Simulation summary

* tiemannite (HgSe): r²SCAN incompressibility 50 GPa [measured: bulk modulus = 48.3 GPa]
* GaAlP$_{2}$ in P3m1: RPBE mean atomic volume 21.6 Å3/atom
* MoNb$_{3}$O$_{8}$ in Cm, at a pressure of 6 GPa: r²SCAN density of states within about 0.4 eV of the Fermi energy 0.228 states/eV per atom
* epsilon-TaN in P$\bar{6}$2m: GGA-PBE heat of formation -1.16 eV/atom [measured: TaN (phase not stated): formation enthalpy = -252.3 kJ/mol, or -1.307 eV/atom (298 K)]
* InGaTe2 in P3m1: rev-vdW-DF2 (remark: doubtful: the gap is so narrow that the bands may be crossed or inverted) computed lowest direct band-gap energy E$_{dir}$ 0.066 eV
* TaTiO4 in Pmmm: GGA-PBEsol magnetization M 0.05 μB per atom
* 10H-SiC in P3m1: r²SCAN effective mass of electrons 0.47 m0 [measured: SiC (alpha, wurtzite, P63mc): electron mass = 0.6 m_e (300 K)]
* NiO in R-3m: PW91+U largest local magnetic moment (spin contribution) 1.723 Bohr magnetons [measured: ordered moment = 1.8 μB (NaCl type, rhombohedrally distorted, for Ni)]
* PbZnTe$_{2}$ in P3m1: PBE+D3 effective mass of electrons 0.29 m0
* Zn4SSeTe2 in P3m1, trigonal: PET-OMAD-S (machine-learned potential) isotropic shear modulus μ (Hill approximation) 25.32 GPa, isotropic Young's modulus in the Voigt–Reuss–Hill (VRH) scheme 65.99 GPa, C$_{11}$ 90.37 GPa, C$_{12}$ 40.59 GPa, C$_{13}$ 32.66 GPa, C$_{33}$ 110.5 GPa
* Na$_{2}$TaNbO$_{6}$ in Pmm2, at a pressure of 12 GPa: r²SCAN computed band gap 2.55 eV
* Ba$_{4}$MgZnAs$_{4}$ in I222, (001) in-plane biaxial strain of -2.25%, no out-of-plane cell relaxation: HSE06@PBE (remark: doubtful: the step to a band edge, which was taken from another method's bands, may not hold here) computed lowest direct band-gap energy E$_{dir}$ 1.314 eV
* RbLiF2 in C2/c, +2% uniaxial strain along [100]: GGA-PBEsol lattice parameter a 5.903 Å, lattice parameter b 11.06 Å, lattice constant c 7.733 Å, ρ$_{calc}$ 3.451 g/cm³, mean NN distance 2.075 Å, shortest Li–neighbor distance in the first coordination shell 1.819 Å [measured: RbLiF2 (C2/c): a = 5.83, b = 11.16, c = 7.86 Å (diffraction, on the paper's own axes)]
* NbTi$_{2}$Se$_{6}$ in C2/m: r2SCAN+rVV10 density of states within about 0.2 eV of the Fermi energy 0.410 states/eV per atom
* LaNbO$_{4}$ in Pmc2$_{1}$: GGA-PBEsol ρ$_{calc}$ 6.036 g/cm³, mean NN distance 2.033 Å, lattice parameter a 5.434 Å, lattice parameter b 5.518 Å, lattice constant c 5.428 Å, mean distance d$_{avg}$ of the 6 nearest atoms from the La site 2.468 Å [measured: LaNbO4 (monoclinic, C2/c): density = 5.906 g/cm³ (powder, X-ray density, XRD unit cell)]
* CaTa$_{2}$O$_{6}$ in P4$_{2}$/mnm: PET-OMat-S (machine-learned potential) mean atomic volume 12.9 Å3/atom [measured: CaTa2O6 (Pnma): volume = 12.41 Å³/atom (diffraction)]
* GaAlO$_{3}$ in R3c, uniaxial strain ε = +2.4% along [0001]: MACE-MPA-0 (machine-learned potential) strain-induced change in total energy 5.177 meV per atom, tension-positive uniaxial stress 7.449 GPa
* WMoGe$_{2}$Si$_{2}$ in C2/m, under biaxial strain of +1.5% in the (010) plane: GGA-PBEsol mean atomic volume 14.4 Å3/atom
* Nb$_{2}$CGe MAX phase in P6$_{3}$/mmc: GGA-PBEsol mean atomic volume 14.0 Å3/atom
* SnCSe$_{4}$ in C2, at a pressure of 7.5 GPa: TPSS density of states within about 0.4 eV of the Fermi energy 0.392 states/eV per atom
* LuNiAu12 in Fm-3c: GGA-PBE largest local magnetic moment (spin contribution) 0.000 Bohr magnetons
* GaAlN$_{2}$ in P4/mmm: PET-OMat-S (machine-learned potential) (remark: without LO-TO splitting) highest Γ-point phonon frequency 628 1/cm
* YScInN$_{3}$ in I4mm, under biaxial strain of +4.5% in the (110) plane: GGA-PBE strain-induced change in total energy 37.94 meV per atom, mean in-plane stress (negative in compression) 8.881 GPa
* B$_{6}$Sb$_{5}$N in P31m: MACE-MPA-0+D3(BJ) (machine-learned potential) incompressibility 115 GPa
* GaAlBi$_{2}$ in Pmc2$_{1}$: MACE-MPA-0 (machine-learned potential) (remark: without LO-TO splitting) highest Γ-point phonon frequency 248 1/cm
* cubic Ba$_{2}$BiTaO$_{6}$ in Fm$\bar{3}$m, uniaxial strain ε = +2% along [111]: GGA-PBE directionally averaged hole effective mass (harmonic mean) 0.380 m0, strain-induced change in total energy 1.718 meV per atom, tension-positive uniaxial stress 1.554 GPa
* ZrTiN$_{2}$ in P4/mmm: GGA-PBEsol lattice parameter a 3.120 Å, lattice constant c 4.400 Å, ρ$_{calc}$ 6.479 g/cm³, mean NN distance 2.200 Å, shortest Zr–neighbor distance in the first coordination shell 2.200 Å, maximum first-shell bond length around zirconium 2.206 Å
* ZrWO4 in Pc: RPBE (remark: doubtful: it includes the strain energy of another functional's geometry) heat of formation -2.27 eV/atom
* Sc$_{2}$InAlN$_{4}$ in P2/m: GGA-PBE computed lowest direct band-gap energy E$_{dir}$ 1.532 eV
* MgY$_{4}$ScFe$_{2}$ in R$\bar{3}$m: GGA-PBE heat of formation 0.19 eV/atom
* WMoTe$_{4}$ in P$\bar{6}$m2: PET-OMat-S+D3(BJ) (machine-learned potential) mean atomic volume 24.3 Å3/atom
* Ni4SiGe3 in Pmn21, +3% uniaxial strain along [001], other dimensions held: LDA mean NN distance 2.301 Å, shortest Ni–neighbor distance in the first coordination shell 2.253 Å, maximum first-shell bond length around nickel 2.856 Å